{"compound": "PaSc", "space_group": "R-3m, No. 166", "method": "r2SCAN+rVV10", "cell volume per atom [A^3/atom]": 24.0}
{"compound": "antifluorite distrontium silicide (331)", "method": "r2SCAN meta-GGA", "surface energy γ [J/m²]": 0.58}
{"compound": "HoIrSi2", "space_group": "Cmcm, No. 63", "method": "r2SCAN, for the best-conducting or the mean polarisation", "remark": "above a zero of ε1 at 3.22 eV that is too damped to count", "lowest plasmon energy (best-conducting or mean polarization) [eV]": 18.67}
{"compound": "Zr2FeNi6 (100)", "space_group": "C2/m, No. 12", "method": "r2SCAN meta-GGA", "surface energy γ [J/m²]": 2.33}
{"compound": "calcite (calcium carbonate)", "system": "(10-14) surface", "method": "r2SCAN+rVV10", "surface energy γ [J/m²]": 0.64, "observed": "surface energy 0.23 J/m² (calcite, single crystal, (10-14) face, cleavage)"}
{"compound": "Sr2CuGeSi2", "space_group": "Fmmm, No. 69", "method": "r2SCAN+rVV10", "compression modulus [GPa]": 66}
{"compound": "SrMgSn", "space_group": "Pnma", "method": "r2SCAN meta-GGA", "compression modulus [GPa]": 40}
{"compound": "SC16 gallium(III) arsenide", "space_group": "Pa-3, No. 205", "method": "r2SCAN meta-GGA", "cell volume per atom [A^3/atom]": 21.1, "observed": "GaAs (F-43m): volume 22.59 Å³/atom (diffraction)"}
{"compound": "AgCd2GaTe4", "space_group": "I-42m", "method": "AMSET without the carriers' screening of phonons (r2SCAN's bands fitted to HSE06's, with spin-orbit coupling)", "Fröhlich scattering fraction for holes in the impurity-free crystal at 900 K [%]": 90, "p-type power factor anisotropy at 900 K (AMSET, best-axis peak over worst-axis value at the same doping)": 1.0, "p-type PF_max (AMSET, best axis, 900 K) [μW/(cm K²)]": 16.0, "σ (p = 10¹⁹ cm⁻³, 900 K, AMSET) [S/cm]": 30, "hole mobility at p = 10¹⁹ cm⁻³ and 900 K (AMSET) [cm²/Vs]": 19}
{"compound": "Tm4S3", "space_group": "R-3m, No. 166", "method": "r2SCAN+D4", "compression modulus [GPa]": 91}
{"compound": "BaSr2AlO4F", "space_group": "I4/mcm, No. 140", "system": "temperature: 600, carriers: electrons, doping: 19", "method": "r2SCAN meta-GGA", "longitudinal elastic constant supplied to AMSET [GPa]": 181}
{"compound": "distorted 1T-niobium ditelluride", "method": "vdW-DF3-opt2", "magnetization M [μB per atom]": 0.00}
{"compound": "LiSnBr3", "space_group": "R3c, No. 161", "method": "G0W0@r2SCAN (with r2SCAN's spin-orbit coupling added)", "computed direct QP gap (G₀W₀+SOC) [eV]": 4.79, "computed difference between the direct and fundamental band gaps (G0W0+SOC) [eV]": 0.02}
{"compound": "Sr4Pd5PtP6", "space_group": "Immm, No. 71", "method": "r2SCAN meta-GGA", "formation energy [eV/atom]": -1.01}
{"compound": "CdGe2I6", "space_group": "P-31m, No. 162", "method": "HSE06+D3", "computed minimum vertical gap between the valence and conduction bands [eV]": 2.86, "computed band-gap energy (incl. SOC) [eV]": 2.35, "density [g/cm^3]": 5.54, "energy above the lowest-energy combination of other phases [meV per atom]": 5}
{"compound": "TlSbP2S6", "space_group": "P21, No. 4", "method": "r2SCAN+rVV10", "shear modulus [GPa]": 11, "E-modulus [GPa]": 28}
{"compound": "Ni3PdSi4", "space_group": "Pm, No. 6", "method": "r2SCAN meta-GGA", "formation energy [eV/atom]": -0.46}
{"compound": "InSe2", "space_group": "C2/m", "method": "derived from perturbation theory for the dielectric response (r2SCAN)", "largest principal refractive index": 3.14, "⟨Z*⟩(In) [e]": 3.31}
{"compound": "NdRu2B2 (111)", "space_group": "Fddd, No. 70", "method": "r2SCAN meta-GGA", "surface energy γ [J/m²]": 1.77}
{"compound": "2H-LiTaS2", "method": "r2SCAN+rVV10", "magnetization M [μB per atom]": 0.00}
{"compound": "TaNbO5", "space_group": "Pnma", "method": "HSE06 hybrid DFT", "cell volume per atom [A^3/atom]": 17.7}
{"compound": "aluminium tantalate", "space_group": "C2/m, No. 12", "method": "HSE06 hybrid DFT", "computed band gap [eV]": 5.75}
{"compound": "KCuS", "space_group": "Pnma, No. 62", "system": "gap: HSE06, wavelength: 589, thickness: 500", "method": "r2SCAN+rVV10", "computed Kane energy parameter of the lowest vertical band-to-band transition [eV]": 2.34}
{"compound": "scandium tellurate", "space_group": "P42/mnm, No. 136", "method": "r2SCAN meta-GGA", "average sound velocity v_m [km/s]": 4.84, "max. P-wave velocity V_P over all directions [km/s]": 9.00, "slowest speed of sound in any crystal direction [km/s]": 3.03, "acoustic impedance Z (polycrystal) [MRayl]": 39.5, "amorphous limit of the lattice thermal conductivity at 300 K from the Cahill model [W m-1 K-1]": 1.37}